SbP5 (Cm); r2SCAN+rVV10; Sb root mean square displacement (1D RMSD) at 0 K 0.045 Å; P root mean square displacement (1D RMSD) at 0 K 0.055 Å
TiSr6O8 (Fm-3m), Ti_Sr; DD-RSH-CAM (remark: further charges may be stable); charge-state transition level (+2/+1) under the CBM 1.72 eV
SnZnCu2Se4 (I-42m); HSE06 with spin–orbit coupling; n_i(300 K) 5.3e+13 cm⁻³; n_i(600 K) 4.8e+16 cm⁻³
orthorhombic FeB(001)/cubic AlP(110); r2SCAN+rVV10; shortest distance across the interface 2.24 Å; interface dipole Δ -0.33 eV
YVMnGe2 (I-4m2); r2SCAN with spin–orbit coupling; Mn orbital magnetic moment (spin quantization axis along c) 0.016 μ_B; orbital moment per Y atom (M ∥ a) -0.008 μ_B; orbital moment per Mn atom (M ∥ a) 0.014 μ_B
Zn2Au2AgY (P-3m1); r2SCAN meta-GGA; Au quadrupolar coupling magnitude 247 MHz; Au NQR frequency ν_NQR (highest line) 123 MHz
amorphous Sb38Se57S5; r2SCAN+rVV10; average coordination number 2.470
O2RhF6 (P-1); r2SCAN+rVV10; A_U 0.79
Cs2EuBr4 (I4/mmm); r2SCAN with spin–orbit coupling; Eu orbital magnetic moment (spin quantization axis along c) -0.002 μ_B; orbital moment per Eu atom (M ∥ a) 0.000 μ_B
RuHBr4 (C2/c); r2SCAN+rVV10 shifted to the HSE06 gap; optical absorption coefficient for vertical transitions at a wavelength of 589 nm 17 per μm
Na2ZnPO5H (P2_1/c), at 300 K; r2SCAN meta-GGA; median mean free path Λ of thermal energy carriers 16 nm; median relaxation time τ of the heat carriers 6.0 ps
Fe2Mo2Y (I4/mmm); r2SCAN with spin–orbit coupling; magnetocrystalline energy -0.060 meV per magnetic atom
Nb12PtAl3 (Pmmm); r2SCAN meta-GGA; electric field gradient V_zz at Pt -1.82 ×10²¹ V/m²; EFG asymmetry parameter η at the Pt site 0.80
VAlTe2O8 (P2_1/c), on the r2SCAN+rVV10 structure; G0W0 and the Bethe-Salpeter equation, for the lowest exciton, which may be dark or indirect; calculated optical band gap 3.57 eV; vs expt.: band gap 2.9 eV (UV-vis diffuse reflectance)
VTl2Cl6 (I4/mmm); r2SCAN+U+rVV10; energy separation between the spin-up and spin-down valence band maxima 0.29 eV; energy separation between the spin-up and spin-down conduction band minima 0.81 eV
thortveitite-type In2Si2O7(010)/cubic PbS(111) interface; r2SCAN+rVV10 with HSE06 band edges (remark: this method missed its lab check); conduction band discontinuity ΔE_c (positive if higher in In2Si2O7) 1.21 eV